| Formula | Symmetry | System | Method | Remark | Result | experiment |
|---|---|---|---|---|---|---|
| AlN | F-43m | +1.5% uniaxial strain along [001] | MEAM (force field) | - | V/N 10 Å3/atom | unstrained AlN (P63mc): volume 10.43 Å³/atom (diffraction) |
| Al3NiTa2 | P63/mmc, hexagonal | - | PET-OMat-S (machine-learned potential) | - | lowest zone-center optical phonon frequency (negative if imaginary) 101.2 1/cm | - |
| NaLiZnGeSe4 | Pc | - | PET-OMat-S (machine-learned potential) | - | formation energy from the elements -0.7 eV/atom | - |
| NiPtCu2 | C2/m | - | DFT-PBEsol | - | computed energy band gap 0.0 eV | - |
| Be6S5O | P31m, trigonal | biaxial ε∥ = +1.6%, (0001) plane | DD-r2SCANH | - | computed energy band gap 5.3 eV | - |
| InMg3N3 | P4/mmm, tetragonal | - | DFT-HSE06 | - | V/N 13 Å3/atom | - |
| Be2Zn3Se5 | R3m | - | TM | doubtful: it includes the strain energy of another functional's geometry | formation energy from the elements -0.6 eV/atom | - |
| CuGa3As2Te2 | P-4m2 | +1% biaxial strain in the (110) plane, other dimensions held | PET-OMat-S+D3(BJ) (machine-learned potential) | without LO-TO splitting | highest optical phonon frequency at Γ 251 1/cm | - |
| Ag3Cu2NaCl6 | C2, monoclinic | - | DFT-r2SCAN | - | computed energy band gap 1.0 eV | - |
| GaIn3N2As2 | Amm2, orthorhombic | - | PET-OMAD-S (machine-learned potential) | without LO-TO splitting | highest optical phonon frequency at Γ 460 1/cm | - |
| Cd5SeTe4 | R3m | -1% biaxial strain in the (0001) plane | DFT-HSE06 | - | strain perpendicular to the (0001) plane 0.790 % | - |
| Mg2LiNTe | P4/mmm, tetragonal | - | PET-OMAD-S (machine-learned potential) | - | formation energy from the elements -0.8 eV/atom | - |